First-principles data

According to optB88-vdW, chalcopyrite GaLiTe2 has a volume per atom of 30 Å³ per atom.
As measured, CdCs2Ge3Se8 (P212121) has a = 7.705, b = 12.682, c = 17.821 Å (293 K, diffraction, on the paper's own axes). At the rev-vdW-DF2 level, orthorhombic CdCs2Ge3Se8 (P212121) shows a cell parameter a of 7.727 angstrom, a b-axis lattice constant of 12.524 angstrom and a c-axis lattice parameter of 17.980 angstrom.
According to HSE06, C15 LaRu2 (Fd-3m) has a spin moment of lanthanum of 0.14 Bohr magnetons and a spin moment of ruthenium of 1.08 Bohr magnetons.
As measured, MnPS3 (C2/m) has an ordered moment of 4.43 μB (for Mn, by neutron diffraction). According to PBE+D3, monoclinic MnPS3 (C2/m) (remark: D3 may have made this false) has a spin moment of manganese of 4.10 Bohr magnetons.
Experimentally, MnSiO3 (P-1) has a formation enthalpy of -302.5 kcal/mol (298 K). At the MS2 level, monoclinic MnSiO3 (P21/c) shows a formation energy of -2.3 eV atom⁻¹.
According to PBEsol, LaPdBi (F-43m) has an elastic stiffness coefficient c33 of 142 GPa, an elastic stiffness coefficient c44 of 31.0 GPa and an elastic stiffness coefficient c66 of 31.0 GPa.
In the lab, ZrW2O8 (P213) shows a bulk modulus of 75.5 GPa (alpha, cubic, single crystal, 300 K, pulse-echo ultrasound). At the HSE06 level, ZrW2O8 (P213) shows a bulk modulus of 100 GPa.
According to PBEsol, ZrAu2 (I4/mmm) has a volume per atom of 18 Å³ per atom.
According to PBE+U, orthorhombic CoP has a spin moment of cobalt of 0.36 Bohr magnetons.
When KCN (NaCl type, Fm-3m) is measured, the bulk modulus is 14.3 GPa. According to revTPSS, Reuss's bound, as under hydrostatic pressure, antiferroelectric KCN has a bulk modulus of 14 GPa.
According to vdW-DF2, Mn7SiO12 (I41/acd) (remark: in its own antiferromagnetic order) has a magnetization M of 0.0 μ_B/atom.
According to HSE06, CdI2-type CoBr2 (geometry from r2SCAN+U with rVV10 dispersion) (remark: on the structure from r²SCAN+U+rVV10) has a high-frequency dielectric constant ε∞ of 4.05.
As measured, Al11NaO17 (P63/mmc) has a volume of 10.53 Å³/atom (diffraction). At the BLYP level, hexagonal Al11NaO17 (P63/mmc) shows a volume per atom of 11 Å³ per atom.
When BeSe (F-43m) is measured, the band gap is 4.2 eV. At the PBEsol with ACBN0's U's level, B3 BeSe (structure from r2SCAN relaxation) shows a calculated electronic band gap of 3.8 eV.
According to LC-ωPBE, monoclinic Pr2Te4O11 (C2/c) (structure from r2SCAN relaxation) (remark: 4f levels left out) has a calculated Eg (direct) of 10.00 eV.
In the lab, UB4 (P4/mbm) shows a formation enthalpy of -245.6 kJ/mol (tetragonal, 298 K). According to r2SCAN+rVV10, corrected for spin-orbit coupling, tetragonal UB4 (P4/mbm) has a formation energy of -0.6 eV atom⁻¹.
According to vdW-DF2, orthorhombic MnGeO3 (Pbca) (remark: in its own antiferromagnetic order) has a magnetization M of 0.0 μ_B/atom.
In experiments on Bi (R-3m), the C33 is 38.1 GPa (single crystal, 300 K), the C44 is 11.2 GPa (trigonal, single crystal, 298 K, adiabatic) and the C66 is 19.4 GPa (at 290 K, by ultrasonic pulse echo overlap, on a single crystal). At the r2SCAN0 level, rhombohedral Bi shows an elastic stiffness coefficient c33 of 21.4 GPa, an elastic stiffness coefficient c44 of 14.8 GPa and an elastic stiffness coefficient c66 of 28.0 GPa.
According to r2SCAN+rVV10, CdSb (Pbca) has an effective isotropic shear modulus μ of 21.9 GPa, a polycrystalline Young's modulus E of 57.2 GPa, an isotropic Poisson's ratio of 0.307, an elastic stiffness coefficient c11 of 73.7 GPa, an elastic stiffness coefficient c12 of 37.2 GPa and an elastic stiffness coefficient c13 of 32.3 GPa.
Experiment gives SrClF (P4/nmm) a C33 of 76.8 GPa (ultrasonic and Brillouin scattering), a C44 of 28.7 GPa (ultrasonic and Brillouin scattering) and a C66 of 31.5 GPa (ultrasonic and Brillouin scattering). According to revPBE, matlockite-type SrClF has an elastic stiffness coefficient c33 of 50.2 GPa, an elastic stiffness coefficient c44 of 19.9 GPa and an elastic stiffness coefficient c66 of 21.6 GPa.
In the lab, InLaO3 (Pnma) shows a volume of 13.97 Å³/atom (295 K, diffraction). At the vdW-DF3-opt2 level, orthorhombic InLaO3 (Pnma) shows a volume per atom of 14 Å³ per atom.
Experiment gives LaSi (Pnma) a volume of 25.16 Å³/atom (diffraction). At the revPBE level, FeB-type LaSi (Pnma) shows a volume per atom of 26 Å³ per atom.
As measured, Ga2SrO4 (P21/c) has a volume of 14.42 Å³/atom (diffraction). At the r2SCAN+rVV10 level, monoclinic Ga2SrO4 (P21/c) shows a volume per atom of 14 Å³ per atom.
Experiment gives SiP (Cmc21) a = 3.526, b = 20.563, c = 13.666 Å (single crystal, 293 K, single-crystal X-ray diffraction, on the paper's own axes). According to r2SCAN, o-SiP has a cell parameter a of 3.522 angstrom, a b-axis lattice constant of 20.532 angstrom and a c-axis lattice parameter of 14.484 angstrom.
In experiments on K2HgC4N4 (Fd-3m), the volume is 23.61 Å³/atom (diffraction). According to vdW-DF-cx, cubic K2HgC4N4 (Fd-3m) has a volume per atom of 24 Å³ per atom.
In the lab, AlN (P63mc) shows a refractive index of 2.043 (extrapolated to infinite wavelength). According to r2SCAN, 2H-AlN (remark: of the electrons alone, at long wavelengths) has a refraction index of 2.05 and a linear birefringence of 0.0466.
As measured, OsO4 (C2) has a volume of 16.43 Å³/atom (diffraction). At the PBEsol level, monoclinic OsO4 (C2/c) shows a volume per atom of 18 Å³ per atom.
According to HSE06, C14 Al2Zr has a volume per atom of 18 Å³ per atom.
At the HSE06, corrected for spin-orbit coupling level, orthorhombic Pb2V3O18Se5 (Pnma) shows a formation energy of -1.4 eV atom⁻¹.
Experimentally, NiSO4·H2O (C2/c) has a = 6.829, b = 7.605, c = 7.463 Å (monoclinic kieserite type (alpha), single crystal, 293 K, C2/c setting, single-crystal XRD, on the paper's own axes). According to AM05, monoclinic NiSO4·H2O (C2/c) has a cell parameter a of 6.659 angstrom, a b-axis lattice constant of 7.772 angstrom, a c-axis lattice parameter of 7.409 angstrom and a β angle of 116.28 °.
In experiments on ZnS (P63mc), the volume is 19.81 Å³/atom (diffraction). At the r2SCAN level, wurtzite ZnS shows a volume per atom of 20 Å³ per atom.
When KAsSe2 (P1) is measured, the volume is 30.79 Å³/atom (diffraction). According to SCAN, monoclinic KAsSe2 (Cc) has a volume per atom of 31 Å³ per atom.